DFT results

Q: What does hybrid DFT (HSE06) give for orthorhombic TiV₂Ga₃ (Cmmm, No. 65) (-1.2% uniaxial strain along [010])?
A: The lowest optical phonon at the zone centre (negative if imaginary) is 175.9 cm⁻¹.

Task: estimate the PET-OMAD-S (machine-learned potential) result for TiCuAl2 (P4/mmm).
Answer: volume 14.3 Å³ per atom

Task: estimate the hybrid DFT (HSE06) result for tetragonal CoNi₃ (I4/mmm, No. 139) (remark: doubtful: the cell isn't fully relaxed).
Answer: lowest optical phonon at the zone centre (negative if imaginary) -121.9 cm⁻¹

Task: estimate the DFT-PBEsol result for monoclinic Rb₂AuCuSe₂ (C2/m, No. 12) (+1% uniaxial strain along [001]).
Answer: static permittivity 8.6

Task: estimate the DFT-PBEsol result for orthorhombic VRuPtPd (Pmmm, No. 47).
Answer: energy of formation -0.27 eV per atom

Q: What does hybrid DFT (HSE06) give for tetragonal Li₂BaSrSb₂ (P4̄m2, No. 115)?
A: The mean electron mass is 0.97 electron masses.

Task: estimate the DFT-PBEsol result for monoclinic Mg₄TaNbN₆ (Cm, No. 8) (at 10 GPa).
Answer: static permittivity 25.2

Q: What does DFT (r2SCAN) give for monoclinic Ra₂MgCaSe₄ (P2/m, No. 10)?
A: The mean distance from the Ra site to its 6 nearest neighbours is 3.335 Å.

Task: estimate the DFT (r2SCAN) result for orthorhombic GaVO₄ (gallium vanadate) (Cmcm, No. 63).
Answer: hole mass (harmonic mean over directions) 1.797 m_e, shear modulus (Hill average) 63.10 GPa, Young's modulus (Hill average) 159.3 GPa, Poisson's ratio (Hill average) 0.263 and longitudinal speed of sound in a polycrystal 6.649 km/s

Task: estimate the DFT-PBEsol result for rhombohedral Ca₂AgO₆I (R3, No. 146).
Answer: elastic constant C33 39.28 GPa, elastic constant C44 22.16 GPa, Poisson's ratio (Hill average) 0.301, longitudinal speed of sound in a polycrystal 4.381 km/s, transverse speed of sound in a polycrystal 2.339 km/s and elastic Debye temperature 319.7 K

Task: estimate the r2SCAN+SOC result for monoclinic Mo₃WO₁₂ (Cm, No. 8) (+1.2% biaxial strain in the (001) plane).
Answer: calculated smallest direct gap 1.792 eV

Q: What does RPA@r2SCAN give for orthorhombic V₂Ni₂PtPd (Pmm2, No. 25)?
A: The energy of formation is -0.36 eV per atom.

Task: estimate the DFT (r2SCAN) result for tetragonal Cu₂CaGeSe₄ (I4̄2m, No. 121).
Answer: mean electron mass 0.18 electron masses

Task: estimate the DFT-PBEsol result for rhombohedral NaLaTe₂ (R3̄m, No. 166).
Answer: bulk modulus 29 GPa

Q: What does PET-OMat-S (machine-learned potential) give for ZrMo5 (P4/mmm)?
A: The shear modulus (Hill average) is 82.88 GPa, the Young's modulus (Hill average) is 219.3 GPa, the elastic constant C11 is 365.6 GPa, the elastic constant C12 is 142.0 GPa, the elastic constant C13 is 134.0 GPa and the elastic constant C33 is 315.5 GPa.

Q: What does SevenNet-0 (machine-learned potential) give for hexagonal YNi₂Zn (P6₃/mmc, No. 194)?
A: The energy of formation is -0.42 eV per atom.

Task: estimate the PET-OMat-S (machine-learned potential) result for tetragonal CaRu₂Zn₂B (P4/mmm, No. 123).
Answer: volume 16.2 Å³ per atom

Q: What does DFT-PBEsol give for tetragonal ZnRh₃ (I4/mmm, No. 139)?
A: The calculated band gap is 0.00 eV.

Task: estimate the DFT-PBEsol result for hexagonal V₅MoN₆ (P6̄2m, No. 189).
Answer: volume 8.6 Å³ per atom

Q: What does PET-OMat-S (machine-learned potential) give for orthorhombic Y₂HfTi₃Ir₄ (C222, No. 21)?
A: The energy of formation is -0.83 eV per atom.

Q: What does PET-OMat-S (machine-learned potential) give for rhombohedral Al₄NP₂As (R3m, No. 160)?
A: The shear modulus (Hill average) is 37.94 GPa, the Young's modulus (Hill average) is 99.35 GPa, the elastic constant C11 is 129.9 GPa, the elastic constant C12 is 66.88 GPa, the elastic constant C13 is 49.89 GPa and the elastic constant C33 is 193.7 GPa.

Task: estimate the PET-OMat-S (machine-learned potential) result for wolframite-type nickel molybdate (+1.2% uniaxial strain along [100]) (remark: not the ground state; without LO-TO splitting).
Answer: top optical phonon 799 cm⁻¹
Experimentally, unstrained NiMoO4 (P2/c) has a highest zone-centre phonon of 852 cm⁻¹ (polycrystal, 295 K, Raman spectroscopy).

Q: What does DFT (r2SCAN) give for tetragonal CuNb₂Sb₃ (P4̄m2, No. 115)?
A: The volume is 19.8 Å³ per atom.

Task: estimate the hybrid DFT (HSE06) result for rhombohedral ZnPbF₆ (R3̄, No. 148).
Answer: calculated band gap 4.01 eV